Simulation summary

PET-OMAD-S (machine-learned potential) predicts that strontium hafnium tungsten sulfide (SrHf<sub>2</sub>W<sub>2</sub>S<sub>6</sub>) (space group P4/mmm) has an enthalpy of formation of -1.05 eV per atom. DFT (r2SCAN) predicts that TaNbTi2Si4 (space group Pmmm) (at 2.5 GPa) has a length of lattice vector a of 3.552 Å, a b-axis lattice constant of 4.493 Å, a lattice parameter c of 7.483 Å, a volumetric mass density of 6.702 g cm⁻³, a mean nearest-neighbour distance of 2.562 Å and a mean distance d<sub>avg</sub> of the 12 nearest atoms from the Ta site of 2.811 Å. DFT-PBE predicts that tetragonal NbRu (under uniaxial strain of +0.5% in the [110] direction) has a V/N of 16.1 Å3/atom. Experiment gives unstrained NbRu (P4/mmm) a volume of 15.88 Å³/atom (diffraction). DFT (r2SCAN) gives Cs<sub>3</sub>Cl<sub>2</sub>Br (space group Immm) (-3.6% [100] uniaxial strain, lateral dimensions fixed) (remark: doubtful) a hole effective mass (harmonic mean over directions) of 1.634 mₑ. WC gives TiNb2CN2 (space group I4mm) (+2.25% shear strain between [001] and [100]) a DOS within ~0.2 eV of E<sub>F</sub> of 0.407 states/eV per atom. DFT (LDA) predicts that Fe<sub>9</sub>PtPd<sub>2</sub> intermetallic (space group Cmmm) has a magnetic moment per atom of 1.88 Bohr magnetons per atom. GW (G0W0 from PBE) predicts that lanthanum tantalate (LaTaO<sub>4</sub>) (space group P-4m2) has a calculated smallest valence-to-conduction band gap at the same k-point of 3.703 eV. hybrid DFT (HSE06) predicts that a two-dimensional (2D) nanosheet of molybdenum trioxide (MoO<sub>3</sub>) has a calculated smallest valence-to-conduction band gap at the same k-point of 4.208 eV.